Calculated properties

## ordered Mg0.5Cd0.5Cl2, 2D form
HSE06@PBE results
calculated smallest direct gap: 5.773 eV

## Sc2BiSbSe4Te2, 2D form, in-plane strain: -2%, biaxial
DFT (r2SCAN) results
calculated smallest direct gap: 1.515 eV

## Pb2SiN4 (space group I-42d)
HSE06@PBE results
calculated smallest direct gap: 0.585 eV

## LaYO3 (space group C2/m), -3% biaxial strain in the (001) plane, other dimensions held
DFT (r2SCAN) results
calculated smallest direct gap: 4.639 eV

## rutile GeO2 (space group P42/mnm), +3% biaxial strain parallel to (001)
HSE06@PBE results
calculated smallest direct gap: 2.782 eV
experimental value: unstrained GeO2 (rutile, P42/mnm): band gap 4.68 eV (10 K, optical absorption)

## CaZnCl4, sheet, +1.5% biaxial strain in its plane
DFT (r2SCAN) results
calculated smallest direct gap: 4.779 eV

## 2H-ZnS, -2.4% biaxial strain parallel to (0001)
HSE06@PBE results
calculated smallest direct gap: 3.456 eV
experimental value: unstrained ZnS (2H, P63mc): band gap 3.91 eV (2 K, gap at Gamma)

## 3C-SiC (space group F-43m)
hybrid DFT (HSE06) results
calculated smallest direct gap: 5.854 eV
experimental value: smallest direct gap 6.0 eV (3C, 298 K)

## ordered Mg0.5Zn0.5O (space group P3m1), ε_[0001] = +0.8%, uniaxial
HSE06@PBE results
calculated smallest direct gap: 3.277 eV
experimental value: Mg0.5Zn0.5O (alloy, P63mc): band gap 4.5 eV (film)

## Bi3SbTe6 (space group R3m), -1% biaxial strain parallel to (001)
PBE+D3(BJ) results
calculated smallest direct gap: 0.221 eV

## ordered Ge0.25Si0.75O2 (space group C2/m), -0.8% biaxial strain parallel to (001)
DFT (PBEsol) results
calculated smallest direct gap: 4.031 eV

## In2MoO6 (space group P42/mnm)
hybrid DFT (HSE06) results
calculated smallest direct gap: 2.229 eV

## bromargyrite (AgBr), 2 GPa
PBE0 results
calculated smallest direct gap: 4.428 eV
experimental value: AgBr (phase not stated) at ambient pressure: smallest direct gap 4.44 eV (4.2 K, exciton peak plus binding energy, optical absorption)

## cubic PbTiO3
optB88-vdW results
calculated smallest direct gap: 1.609 eV

## Na5F3Cl2 (space group R-3m), at 3 GPa
TPSS results
calculated smallest direct gap: 4.665 eV

## SrHfO2 (space group R3m)
DFT (r2SCAN) results
calculated smallest direct gap: 0.767 eV